crystal  symmetry  functional  average volume per atom [Å³/atom]  experimental value
ReSi  P213  DFT (r2SCAN)  13.6  volume 13.61 Å³/atom (diffraction)
Au₃I₂Cl  Cmme  r2SCAN+rVV10  29.6  -
Si₃BC₃P  P3m1  DFT (r2SCAN)  10.7  -
ordered LiGa₀.₉₃₇₅Al₀.₀₆₂₅O₂  R-3m  DFT (r2SCAN)  8.7  -
TlSeO2F  P21/m  vdW-DF-cx  19.6  -
TlZr₂BI₂  P-3m1  DFT (r2SCAN)  26.0  -
RbLiS  P4/nmm  r2SCAN+rVV10  23.0  volume 23.67 Å³/atom (diffraction)
barium imide  Ibam  r2SCAN+rVV10  18.0  -